Computed values

Compound & Space group & Case & Functional & Theoretical VBM–CBM gap [eV] & expt. \\
\hline
cubic SrTiO$_3$ & - & - & GW (G0W0@PBEsol) & 3.37 & band gap 3.3 eV (perovskite) \\
MoS2 & - & sheet, two layers, turned 180°, S over S & non-SCC DFTB+LJ (tight binding) & 2.09 & - \\
trigonal AgAuNi$_2$Pd$_2$Sn$_2$ & P3m1, no. 156 & 1/1 superlattice & WC & 0.00 & - \\
monoclinic ScVAlAs & Pm, no. 6 & - & PBE & 0.00 & - \\